Formula	Space group	experimental value	Method	Result
ordered W0.5Mo0.5S2	Cm	W0.5Mo0.5S2 (alloy, P63/mmc): band gap = 1.4 eV (photoluminescence at ambient conditions)	rVV10	calculated E_gap 0.9 eV
CaLuSe2	R-3m	-	PBEsol	bulk modulus B 70 GPa